First-principles data

When FePtPd2Ni4 (Pmm2, no. 25) (+1% equibiaxial strain in (010), other strain components zero) is calculated with PBEsol, the DOS near EF (about ±0.2 eV) is 1.139 states/eV per atom, the near-EF spin polarization is -55.04 %, the maximum local spin moment is 2.941 μB, the elastic strain energy is 3.543 meV per atom and the average in-plane normal stress (+ tensile, − compressive) is 4.515 GPa. We ran PET-OMAD-S (machine-learned potential) on Cd5SeTe4 (R3m) (remark: without LO-TO splitting) and found that its highest-frequency Γ mode without LO–TO splitting is 183 cm-1. When Zr5Sn3O (P63/mcm, no. 193) (+6.75% [0001]/[1-100] shear strain) is calculated with PBEsol, the DOS near EF (about ±0.4 eV) is 0.527 states/eV per atom. Experiment gives unstrained AgCl (Fm-3m) an electron mass of 0.431 m_e (polaron mass, low temperature, cyclotron resonance). We ran r2SCAN on rock-salt AgCl (Fm-3m, no. 225) (+2.4% equibiaxial strain in (111), other strain components zero) and found that its electron effective mass is 0.29 m0. When B3N2Sb (P3m1, no. 156) is calculated with PBEsol, the DOS near EF (about ±0.2 eV) is 0.169 states/eV per atom. When TaSi4C5 (P3m1, no. 156) is calculated with LDA, the DOS near EF (about ±0.2 eV) is 0.296 states/eV per atom. When Pd3Ni3GeSi2 (P-6, no. 174) (+0.8% (0001) biaxial strain) is calculated with WC, the DOS near EF (about ±0.2 eV) is 0.242 states/eV per atom. We ran LDA on BC2N (Pmm2, no. 25) (+1.5% uniaxial strain parallel to [010]) and found that its V/N is 5.8 Å³ per atom. We ran PBE on AuGaSe2 (P3m1, no. 156) and found that its V/N is 26.8 Å³ per atom. We ran PBE on Hf2Ti3N5 (R-3m, no. 166) (+2% equibiaxial strain in (0001), other strain components zero) and found that its DOS near EF (about ±0.2 eV) is 0.413 states/eV per atom, its elastic strain energy is 15.18 meV per atom and its average in-plane normal stress (+ tensile, − compressive) is 11.38 GPa. We ran PET-OMat-S (machine-learned potential) on Ti3Ge (Pm-3n, no. 223) and found that its longitudinal sound speed in the polycrystalline material is 5.636 km/s, its isotropic aggregate VS is 2.890 km/s and its elastic-constant Debye temperature TD is 382.0 K. In the lab, Si2N2O (Cmc21) shows a volume of 11.76 Å³/atom (diffraction). We ran SevenNet-l3i5 (machine-learned potential) on Si2N2O (Imm2, no. 44) and found that its V/N is 12.3 Å³ per atom. When Al4Ga4P5As3 (Cm, no. 8) is calculated with r²SCAN+D3(BJ), the calculated minimum vertical band gap is 1.709 eV. When wurtzite MgTe (P63mc, no. 186) (+2.4% equibiaxial strain in (0001), other strain components zero) is calculated with PET-MAD-S 1.6 (machine-learned potential), the elastic strain energy is 9.583 meV per atom and the average in-plane normal stress (+ tensile, − compressive) is 1.813 GPa. In experiments on HfSe2 (P-3m1), the band gap is 1.24 eV (300 K, transmittance and thermoreflectance). We ran rev-vdW-DF2 on 1T-HfSe2 (P-3m1, no. 164) and found that its calculated bandgap energy is 0.47 eV. We ran rev-vdW-DF2 on In2VPO8 (Amm2, no. 38) (+3.6% (001) biaxial strain) and found that its elastic strain energy is 19.20 meV per atom and its average in-plane normal stress (+ tensile, − compressive) is 6.233 GPa. When CuTaS3 (Pnma, no. 62) (+2% equibiaxial strain in (001), other strain components zero) is calculated with optB88-vdW, the orientationally averaged effective hole mass (harmonic average) is 1.243 m0. Experiment gives Cd3P2 (P42/nmc) a band gap of 0.5 eV (bulk). We ran HSE06 on Cd3P2 (Pn-3m, no. 224) and found that its calculated bandgap energy is 0.00 eV. We ran PBEsol on WO3 (P4/nmm) (+1.5% uniaxial strain along [001]) and found that its ⟨ε⊥⟩ is -0.260 %. We ran HSE06@PBE on cubic K2PtBr6 (+3% equibiaxial strain in (001), other strain components zero) and found that its calculated bandgap energy is 1.96 eV. We ran PET-OMat-S (machine-learned potential) on Mo2F5 (C2/c, no. 15) (remark: not the ground state; doubtful: it relaxed to a cell whose proportions differ from the given one's by over 8%) and found that its lowest optical-branch frequency at the BZ center (negative for an imaginary mode) is 24.78 cm-1. We ran PBE on ZnZrO2Se (P4/mmm, no. 123) (cell parameters taken from CdZrO2Se) and found that its DOS near EF (about ±0.2 eV) is 0.285 states/eV per atom. We ran GFN1-xTB (tight binding) on Mo2S3Se (P3m1) (+3% biaxial strain in the (0001) plane) (remark: doubtful: it relaxed to a cell whose proportions differ from the given one's by over 8%) and found that its V/N is 19.4 Å³ per atom. As measured, unstrained Na2O (Fm-3m) has a density of 2.36 g/cm³. As measured, unstrained Na2O (antifluorite, Fm-3m) has a = 5.561 Å. We ran PBE on Na2O (Fm-3m) (+1.2% uniaxial strain along [111]) and found that its a is 5.604 angstrom, its density ρ is 2.339 g cm⁻³, its mean NN distance is 2.419 angstrom, its shortest Na–neighbor distance in the first coordination shell is 2.419 angstrom, its largest Na–ligand distance in the first coordination shell is 2.450 angstrom and its ⟨ε⊥⟩ is -0.324 %. We ran r2SCAN on IrCo2Ni (P3m1, no. 156) and found that its calculated bandgap energy is 0.00 eV. When V4CN3 (Cmmm, no. 65) is calculated with LAK, the V/N is 9.0 Å³ per atom. When InPbTe (R-3m, no. 166) is calculated with LDA, the V/N is 36.2 Å³ per atom. When TiSiC2 (P63mc, no. 186) is calculated with PET-MAD-S 1.6 (machine-learned potential) (remark: without LO-TO splitting), the highest-frequency Γ mode without LO–TO splitting is 820 cm-1. We ran SevenNet-0 (machine-learned potential) on AuInO3 (C2/c) and found that its formation energy from the elements is -0.82 eV atom⁻¹. We ran SevenNet-l3i5 (machine-learned potential) on Hf2ZrTiO8 (Amm2) and found that its V/N is 11.2 Å³ per atom. We ran PBE on a two-dimensional crystal of SnSSe (in-plane uniaxial ε = +1.5%, ⊥ shortest lattice translation) and found that its ionisation energy is 6.12 eV. We ran PBEsol on MgCdS2 (R-3m, no. 166) (+1.5% equibiaxial strain in (0001), other strain components zero) and found that its calculated minimum vertical band gap is 1.363 eV.